DFT results

Ag2In2SSe3 in C2, -0.75% uniaxial strain along [100] by LDA -> atomic volume 26 A^3/atom
Bi3As5 in R3m, at 1 GPa by PBEsol -> atomic volume 26 A^3/atom
Sb2SeTe2, sheet, +0.8% biaxial strain in its plane by r²SCAN (remark: doubtful) -> conduction band minimum below the vacuum level 4.2 eV
wurtzite ZnO in P63mc by SevenNet-0 (machine-learned potential) -> atomic volume 12 A^3/atom; vs measured: volume 11.90 Å³/atom (298 K, diffraction)